Calculated properties

monoclinic Ti2ZrMoC4 (C2/m); GGA-PBE; average volume per atom 10.9 Å3/atom
CsCl-type AuLu; GGA-PBEsol; nearest-neighbor distance averaged over all atoms 3.004 angstrom; lattice parameter along the a axis 3.469 angstrom; average of the 8 shortest interatomic distances from the Lu site 3.004 angstrom; vs observed: a = 3.495 Å (diffraction)